{"formula": "tetragonal Sr2ZnGe2O7", "sg": "P-42_1m", "xc": "HSE06", "calculated minimum direct energy gap [eV]": 5.07, "calculated SOC-corrected band gap [eV]": 5.04, "density [g/cc]": 4.63, "decomposition energy (negative if stable) [meV/atom]": -20, "experiment": "band gap = 4.31 eV (powder, 295 K, diffuse reflectance)"}